Simulation summary

DFT-LDA predicts that ordered GaSe0.75S0.25 (P3m1, no. 156) has an electron band mass of 0.16 m0.
DFT (PBEsol) gives Cu2AgNi (P21/m, no. 11) a min. Ag–1NN distance of 2.623 Å and a longest Ag–X distance (X = first-shell neighbor) of 2.707 Å.
r2SCAN meta-GGA gives VZnTlO4 (P21, no. 4) a magnetic moment per atom of 0.0 μB per atom.
In experiments on unstrained TiO2 (rutile, P42/mnm), the band gap is 3.0 eV (direct). GW (G₀W₀@LDA) gives rutile titanium(IV) oxide (+1% uniaxial strain along [001]) a theoretical band gap of 3.2 eV.
MACE-MPA-0 (machine-learned potential) gives VMnC2 (P-6m2, no. 187) an E_form of -0.1 eV/atom.
PBE+D3(BJ) predicts that AlBNAs (P-6m2, no. 187) has a bulk modulus of 81 GPa.
In the lab, Cu (Fm-3m) shows a = 3.613 Å (powder XRD) and a density of 8.93 g/cm³ (fcc). DFT (PBEsol) gives Cu (Fm-3m) a lattice parameter a of 3.568 Å, a crystal density of 9.296 g/cc and a mean nearest-neighbour distance of 2.523 Å.
GFN1-xTB (tight binding) gives GeSi2C2 (R3m) (remark: doubtful: it relaxed to a cell whose proportions differ from the given one's by over 8%; without LO-TO splitting) a top zone-centre optical mode of 952 1/cm.
Experiment gives ZnK3H5 (I4/mcm) a volume of 17.83 Å³/atom (diffraction). PET-OMat-S (machine-learned potential) predicts that ZnK3H5 (I4/mcm, no. 140) has an average volume per atom of 18 Å3/atom.
HSEsol predicts that a two-dimensional structure of AlGaO3 has a theoretical band gap of 3.1 eV.
r2SCAN meta-GGA gives La2Na2Si3O10 (I4/mmm, no. 139) a hole effective mass m_h* harmonically averaged over directions of 1.284 m0.
PBEsol0 gives SnHf3O8 (P4/mmm, no. 123) (on the lattice of Hf3GeO8) a theoretical band gap of 3.9 eV.
PBE+D3(BJ) predicts that HfPt3Se8 (C2/m) has an average volume per atom of 22 Å3/atom.
PET-MAD-S 1.6 (machine-learned potential) gives Zn2CdO3 (Imm2, no. 44) (+1.5% biaxial strain in the (001) plane) a lowest q = 0 optical phonon frequency ν_opt (minus sign if imaginary) of 85.67 1/cm.
DFT (PBE) gives KYF4 (R-3m) (+1.5% shear strain between [0001] and [1-100]) a mean nearest-neighbour distance of 2.316 Å, a min. F–1NN distance of 2.159 Å and a longest F–X distance (X = first-shell neighbor) of 2.498 Å.
DFT (PBE) gives CuCo2 (I4/mcm, no. 140) a mean density of states in a window of roughly ±0.2 eV centred on E_F of 1.098 states/eV per atom, a spin polarization ratio near the Fermi energy of -71.20 % and a maximum site-projected spin moment of 1.672 μ_B.
PET-MAD-S 1.6 (machine-learned potential) gives Mg6S2Se3Te (P3m1, no. 156) (remark: without LO-TO splitting) a top zone-centre optical mode of 391 1/cm.
WC predicts that BaSrHfTiO6 (Pmmm) (-3% uniaxial strain along [001], other dimensions held) has a theoretical band gap of 2.4 eV.
BLYP predicts that 9R elemental lithium (R-3m, no. 166) (-1% uniaxial strain along [0001]) has a mean density of states in a window of roughly ±0.2 eV centred on E_F of 0.490 states/eV per atom, an average electron speed at the Fermi level of 7.625 10⁵ m/s, a strain energy per atom of 0.240 meV per atom and a uniaxial tensile stress (negative in compression) of -0.274 GPa.
DFT (PBEsol) predicts that SiAl2 (P6222, no. 180) has an average volume per atom of 16 Å3/atom.
PET-OMat-S (machine-learned potential) predicts that Sn2Zn3Pt3 (Pmm2, no. 25) has a bulk modulus of 91 GPa.
MACE-MPA-0 (machine-learned potential) gives PtFe6Mn (P4/mmm, no. 123) a lowest q = 0 optical phonon frequency ν_opt (minus sign if imaginary) of 103.2 1/cm.
DFT (PBE) predicts that Ni2Pt (Immm, no. 71) has a magnetic moment per atom of 0.6 μB per atom.
r2SCAN meta-GGA gives wurtzite aluminum monophosphide (P63mc, no. 186) (-2.4% biaxial strain in the (11-20) plane) a hole effective mass m_h* harmonically averaged over directions of 0.501 m0, a strain energy per atom of 13.70 meV per atom and an average in-plane stress (σ_xx + σ_yy)/2 (tensile > 0) of -4.450 GPa.